Simulation summary

* brucite (H₂MgO₂), 2D sheet, 1 layer thick: HSE06@PBE theoretical energy gap 4.97 eV
* PtHfS₂Se₂ (Imm2, No. 44): RPBE theoretical energy gap 0.48 eV
* Ga₄PAs₂Sb (Cm, No. 8), (010)-oriented surface, 10.3 Å thick film: PBE theoretical energy gap 0.77 eV
* alpha-LiFeO2-type InLiO₂, (001)-oriented surface, 7.0 Å thick film: PBEsol theoretical energy gap 0.94 eV; vs experimental value: InLiO2 (I41/amd): optical gap = 4.0 eV (from a Tauc plot, at an unstated temperature, by diffuse reflectance, on a powder)
* ordered Hf₀.₅Ti₀.₅O₂ (P2/c, No. 13): PBE+U theoretical energy gap 3.02 eV; vs experimental value: Hf0.5Ti0.5O2 (orthorhombic, Pbcn): optical gap = 3.42 eV (nanostructure, nanocrystalline sputtered film, allowed indirect transition, optical transmission)
* SnPbO₂ (Pmma, No. 51), 2D sheet, 2 layers thick: HSE06@PBE theoretical energy gap 1.97 eV
* InAlPAs (Cm, No. 8): PBE theoretical energy gap 1.03 eV
* argutite (GeO₂), (100)-oriented surface, 8.9 Å thick film: rSCAN theoretical energy gap 2.81 eV; vs experimental value: bulk GeO2 (rutile, P42/mnm): band gap = 4.68 eV (10 K, optical absorption)
* rosiaite-type SrSb₂O₆, (11-20)-oriented surface, 10.7 Å thick film: PBE theoretical energy gap 2.03 eV; vs experimental value: bulk SrSb2O6 (P-31m): band gap = 5.0 eV (powder, optical)
* β-PbO (Pbcm, No. 57), 2D sheet, 2 layers thick: rVV10 (remark: doubtful: the k-points may have missed a band edge, or a crossing of bands) theoretical energy gap 2.23 eV; vs experimental value: bulk PbO (β-PbO massicot, orthorhombic, Pbcm): band gap = 2.7 eV
* Ag2CuAl2 (Immm), (010) surface, 3.9 Å film: LDA theoretical energy gap 0.00 eV
* Au2BrCl (I-4m2): HSE06 theoretical energy gap 2.42 eV